DFT results

| compound | symmetry | system | theory | remark | result | lab value |
|---|---|---|---|---|---|---|
| ScHf$_{4}$Rh$_{5}$ | P4/mmm | - | r²SCAN+D3(BJ) | - | calculated E$_{gap}$ 0.0 eV | - |
| CaPd$_{2}$PAs | I4mm | (100) slab, thickness t = 6.3 Å | r²SCAN+D3(BJ) | - | calculated E$_{gap}$ 0.0 eV | - |
| Ta$_{2}$Fe$_{3}$Co | - | thin (10$\bar{1}$0)-oriented layer, thickness ≈ 12 Å, indices referred to the ordered cell | HSE03 | doubtful | work function 4.3 eV | - |
| BaPtTeO$_{6}$ | P312 | - | hybrid DFT (HSE06) | - | formation energy per atom -1.4 eV per atom | - |
| Fe$_{6}$B$_{2}$Si | Immm | V$_{Fe}^{0}$ center (3-fold site), 36-site supercell | DFT (r2SCAN) | - | average DOS within approximately ±0.4 eV of the Fermi level 0.636 states/eV per atom; degree of spin polarisation around E$_{F}$ -37.25 %; net magnetic moment of the simulation cell (spin only) 46.3 μB; maximum site-projected spin moment 2.324 μB | - |
| Ti$_{6}$C$_{5}$F | C2/m | - | r²SCAN+rVV10 | - | average DOS within approximately ±0.4 eV of the Fermi level 0.307 states/eV per atom | - |
| TiCo | Cmcm | - | optB88-vdW | - | average DOS within approximately ±0.4 eV of the Fermi level 0.758 states/eV per atom | - |
| Hf$_{2}$Si (dihafnium silicide) | I4/mcm | (100) slab, thickness t = 9.8 Å | hybrid DFT (HSE06) | doubtful: it includes the strain energy of another functional's geometry | surface formation energy 2.8 J/m^2 | - |
| LaRhNiP$_{2}$ | P4/nmm | (100) slab, thickness t = 6.1 Å | PBEsol+DMFT | - | max. long-lived d moment (PM state) 0.066 μB; maximum equal-time d-shell moment 1.213 μB; quasiparticle mass enhancement factor m*/m$_{b}$ 1.109 | - |
| TiMo3S6Te2 | P1 | neutral Mo vacancy (site 3 of 3), 24-atom cell | DFT (LDA) | doubtful: the cell, or its vacuum, may be too small for this result | average DOS within approximately ±0.4 eV of the Fermi level 0.574 states/eV per atom | - |
| AlB2-type zirconium diboride | - | Ir$_{Zr}$ center, substitution level 1/8 | DFT (LDA) | - | ΔE$_{sub}$ 5.0 eV | - |
| ZrTa$_{5}$Mo$_{6}$ | Immm | (001) slab, thickness t = 6.8 Å | hybrid DFT (HSE06) | - | calculated E$_{gap}$ 0.0 eV | - |
| ZnN$_{6}$ | P1 | Ag$_{i}^{0}$ center, supercell of 28 atoms, under zinc-rich conditions | hybrid DFT (HSE06) | doubtful: it includes the strain energy of another functional's geometry | E$_{f}$ 3.1 eV | - |
| A15 chromium metal | - | (001) slab, thickness t = 8.4 Å | DFT (r2SCAN) | - | average DOS within approximately ±0.2 eV of the Fermi level 1.201 states/eV per atom | - |
| Nb2WMo | P4/mmm | - | hybrid DFT (HSE06) | - | average DOS within approximately ±0.4 eV of the Fermi level 0.591 states/eV per atom | - |
| Ni$_{4}$AgAl$_{5}$ | P4/mmm | (110) slab, thickness t = 6.1 Å | DFT-PBEsol | - | average DOS within approximately ±0.2 eV of the Fermi level 0.469 states/eV per atom | - |
| ordered Hg$_{0.5}$Zn$_{0.5}$S | R3m | (11$\bar{2}$0) slab, thickness t = 5.9 Å | hybrid DFT (HSE06) | - | calculated E$_{gap}$ 2.5 eV | - |
| monoclinic zinc diarsenide | - | Hg$_{Zn}$ center (site 2 of 2), substitution level 1/16 | r²SCAN-L | - | calculated widest band gap in the vicinity of the Fermi level 0.439 eV; calculated energy gap between occupied and unoccupied states 0.439 eV | undoped ZnAs2 (monoclinic, P21/c): band gap 1.05 eV (exciton optical spectroscopy) |
| YScAgZn | F$\bar{4}$3m | Hg$_{Zn}$ center, substitution level 1/8 | DFT (r2SCAN) | - | average DOS within approximately ±0.4 eV of the Fermi level 0.770 states/eV per atom | - |
| LiNbO3-type zinc metagermanate | - | As$_{Zn}$ center, substitution level 1/8 | DFT (r2SCAN) | doubtful | ΔE$_{sub}$ 4.5 eV | - |
| V5RuSi2 | P-4m2 | - | MS1 | - | average DOS within approximately ±0.4 eV of the Fermi level 0.558 states/eV per atom | - |
| Ge$_{3}$SeTe$_{2}$ | P3m1 | S$_{Se}$ center, substitution level 1/4 | PET-OMAD-S (machine-learned potential) | - | ΔE$_{sub}$ 0.1 eV | - |
| PdNiSn | P-62m | (10-10) surface, 6.1 Å film | DFT (r2SCAN) | - | average DOS within approximately ±0.2 eV of the Fermi level 0.405 states/eV per atom | - |
| Cu$_{4}$Ni$_{2}$SiGeO$_{10}$ | Cm | - | r²SCAN+rVV10 | - | net magnetization 0.4 Bohr magnetons per atom | - |